Simulation summary

[DFT-r2SCAN] Sc2TiInO6 (space group R3), at 4 GPa: density of states within about 0.2 eV of the Fermi level = 0.348 states/eV per atom, spin polarisation near the Fermi level = 100 %, largest spin moment on one atom = 0.779 μB
[DFT-HSE06] stannous sulfide (SnS) (space group P6_3/mmc, hexagonal): density of states within about 0.2 eV of the Fermi level = 0.136 states/eV per atom
[LDA (VWN)] Ni4AuSn (space group C2/m, monoclinic) (remark: doubtful: the average over energy may be far from the value at the Fermi level itself, and can even change the other way): density of states within about 0.2 eV of the Fermi level = 0.907 states/eV per atom
[TM] SmAgPb (space group P6_3mc, hexagonal) (remark: doubtful): density of states within about 0.2 eV of the Fermi level = 2.790 states/eV per atom
[DFT (LDA)] fluorite-type plumbic oxide, at 3 gigapascals: density of states within about 0.2 eV of the Fermi level = 0.220 states/eV per atom, mean Fermi velocity = 2.275 10⁵ m/s
[PBEsol+SOC] D023 MnPd3 (space group I4/mmm, tetragonal) (remark: not the ground state): density of states within about 0.2 eV of the Fermi level = 0.971 states/eV per atom, largest spin moment on one atom = 3.854 μB, largest orbital moment on one atom, in size = 0.011 μB [expt.: ordered moment = 4.1 μB (long-period Cu3Au-type superlattice, powder, for Mn, neutron diffraction)]
[DFT-r2SCAN] VMo3 (space group Fm-3m, cubic), at 5 gigapascals: density of states within about 0.2 eV of the Fermi level = 0.501 states/eV per atom, mean Fermi velocity = 6.829 10⁵ m/s
[r2SCAN+rVV10] Sc3Pd4Zn2 (space group C2/m, monoclinic): density of states within about 0.2 eV of the Fermi level = 0.463 states/eV per atom
[AM05] Sc2TaCo (space group Imm2, orthorhombic), +2% (010) biaxial strain, out-of-plane dimension fixed: density of states within about 0.2 eV of the Fermi level = 0.956 states/eV per atom, mean Fermi velocity = 2.463 10⁵ m/s
[PBEsol+D3(BJ)+SOC] Ba4AsS3 (space group Pm-3m, cubic), +3.6% (111) biaxial strain: density of states within about 0.2 eV of the Fermi level = 0.538 states/eV per atom
[DFT-PBEsol] K2BiRuO6 (space group Fm-3m): density of states within about 0.2 eV of the Fermi level = 0.543 states/eV per atom, spin polarisation near the Fermi level = 64.69 %, shear modulus (Hill average) = 48.48 GPa, Young's modulus (Hill average) = 126.3 GPa, elastic constant C11 = 239.7 GPa, elastic constant C12 = 40.28 GPa
[DFT-r2SCAN] Mo5Ru3Ni2 (space group Cm), at 7.5 GPa: density of states within about 0.2 eV of the Fermi level = 0.874 states/eV per atom
[DFT-HSE06] Ag5Li3 (space group P4/mmm): density of states within about 0.2 eV of the Fermi level = 0.282 states/eV per atom
[DFT (LDA)] MnAl6Ge2 (space group P-62m, hexagonal), lattice parameters set to MnAl6Si2 values: density of states within about 0.2 eV of the Fermi level = 0.344 states/eV per atom
[DFT-PBEsol] NbCo4Ti5 (space group P4/mmm, tetragonal), at 6 gigapascals: density of states within about 0.2 eV of the Fermi level = 1.063 states/eV per atom, largest spin moment on one atom = 0.017 μB, spin polarisation near the Fermi level = 4.02 %
[SCAN] Pd2CuGa (space group P4/mmm, tetragonal), +1.6% (001) biaxial strain: density of states within about 0.2 eV of the Fermi level = 0.197 states/eV per atom, mean Fermi velocity = 6.561 10⁵ m/s
[DFT-PBEsol] MgCuZn2O4 (space group I-42m, tetragonal), lattice parameters set to MgCdZn2O4 values: density of states within about 0.2 eV of the Fermi level = 0.692 states/eV per atom, spin polarisation near the Fermi level = -97.72 %, largest spin moment on one atom = 0.562 μB
[SG4] copper monoxide (CuO) (space group P4_2/mmc, tetragonal), strained +4.5% in shear between [001] and [100]: density of states within about 0.2 eV of the Fermi level = 0.550 states/eV per atom, mean Fermi velocity = 3.024 10⁵ m/s, energy relative to the unstrained cell = 0.477 meV/atom, shear stress = 0.334 GPa
[BLYP] Ba2HfTaO6 (space group P4/mmm), -1% biaxial strain in the (110) plane: density of states within about 0.2 eV of the Fermi level = 0.233 states/eV per atom
[DFT-PBEsol] La2OsRu2Ni (space group C2/m): density of states within about 0.2 eV of the Fermi level = 0.679 states/eV per atom
[optB86b-vdW] orthorhombic rhodium monogermanide, strained +2.25% in shear between [010] and [001]: density of states within about 0.2 eV of the Fermi level = 0.485 states/eV per atom, energy relative to the unstrained cell = 1.738 meV/atom, shear stress = 1.615 GPa
[DFT-r2SCAN] Hf3V2C3N2 (space group I4/mmm, tetragonal), lattice parameters set to Hf3Nb2C3N2 values: density of states within about 0.2 eV of the Fermi level = 0.501 states/eV per atom, shear modulus (Hill average) = 148.7 GPa, Young's modulus (Hill average) = 354.6 GPa, elastic constant C11 = 433.7 GPa, elastic constant C12 = 96.26 GPa, elastic constant C13 = 89.84 GPa
[DFT-r2SCAN] Sc2MnCuSi4 (space group Amm2, orthorhombic), -1.2% (001) biaxial strain: density of states within about 0.2 eV of the Fermi level = 0.479 states/eV per atom, energy relative to the unstrained cell = 4.697 meV/atom, mean in-plane stress, positive in tension = -4.229 GPa
[PBEsol+SOC] MnCoSi (space group I4mm, tetragonal), lattice parameters set to MnCoGe values: density of states within about 0.2 eV of the Fermi level = 0.754 states/eV per atom, largest spin moment on one atom = 2.124 μB, largest orbital moment on one atom, in size = 0.023 μB [expt.: unstrained MnCoSi (Pnma): ordered moment = 2.6 μB (for Mn, 4.2 K, neutron diffraction)]
[DFT-HSE06] Fe2MnNi4 (space group Imm2, orthorhombic): density of states within about 0.2 eV of the Fermi level = 0.307 states/eV per atom, spin polarisation near the Fermi level = -36.75 %, largest spin moment on one atom = 3.703 μB
[DFT-r2SCAN] Sc6RuSe2 (space group P-62m, hexagonal): density of states within about 0.2 eV of the Fermi level = 0.918 states/eV per atom
[DFT-r2SCAN] La3SnN2 (space group I4/mmm, tetragonal): density of states within about 0.2 eV of the Fermi level = 0.500 states/eV per atom
[DFT-r2SCAN] FeRhPdMn (space group I-4m2, tetragonal), at 6 gigapascals (remark: doubtful: it relaxed to a cell whose proportions differ from the given one's by over 8%): density of states within about 0.2 eV of the Fermi level = 0.418 states/eV per atom, mean Fermi velocity = 4.755 10⁵ m/s, spin polarisation near the Fermi level = 22.58 %, largest spin moment on one atom = 3.973 μB
[WC] Y2Hg2In (space group P4/mbm, tetragonal): density of states within about 0.2 eV of the Fermi level = 0.634 states/eV per atom
[DFT-r2SCAN] Fe6AlGe (space group P-6m2, hexagonal), ferromagnetic (0001) planes stacked antiferromagnetically: density of states within about 0.2 eV of the Fermi level = 0.887 states/eV per atom, spin polarisation near the Fermi level = 0.91 %, largest spin moment on one atom = 2.612 μB, energy relative to the ferromagnetic start = 222.8 meV per Fe atom
[DFT-HSE06] CrIr3 (space group Pm-3m, cubic) (remark: doubtful): density of states within about 0.2 eV of the Fermi level = 0.502 states/eV per atom, spin polarisation near the Fermi level = 38.28 %, largest spin moment on one atom = 2.990 μB
[rev-vdW-DF2+SOC] SnReS2Se2 (space group P-3m1, trigonal): density of states within about 0.2 eV of the Fermi level = 0.635 states/eV per atom, largest spin moment on one atom = 0.517 μB, largest orbital moment on one atom, in size = 0.194 μB